DFT results

formula	space group	system	theory	V/N [Å³ per atom]	expt.
BaCa2ScO4F	I4/mcm	-	r²SCAN	14.5	-
tetragonal SnCd$_2$La$_5$	I4/mcm	-1.2% biaxial strain in the (001) plane	PET-OMat-S (machine-learned potential)	32.2	-
monoclinic NbOBrI$_2$	C2/m	at 1 GPa	r2SCAN+D3(BJ)	28.0	-
rhombohedral BiAu$_2$AgBa$_4$	R$\bar{3}$m	-	r²SCAN	35.5	-
trigonal Sc$_2$CI$_2$	P$\bar{3}$m1	-1.5% biaxial strain in the (0001) plane	r2SCAN+D3(BJ)	22.6	-
FeRh2Ge	I4/mmm	spins parallel	GGA-PBEsol	13.2	-
tetragonal Ga$_2$Au$_2$Sr	P4/nmm	at 2 GPa	r2SCAN+SOC	20.7	-
HfV2C2	C2	-	PET-OMAD-S (machine-learned potential)	11.7	-
orthorhombic ZnIrFe$_2$	Cmmm	spins parallel	DFT-LDA	11.9	-
tetragonal Pt$_3$LaGe	P4mm	-	r²SCAN	19.4	-
rhombohedral AuIrBa$_2$	R3m	+2.4% biaxial strain in the (0001) plane	GGA-PBEsol	38.3	-
rhombohedral Mo$_3$S$_4$	R$\bar{3}$	-0.75% uniaxial strain along [1-100]	CHGNet 0.3.0 (machine-learned potential)	19.9	unstrained Mo3S4 (R-3): volume 18.99 Å³/atom (diffraction)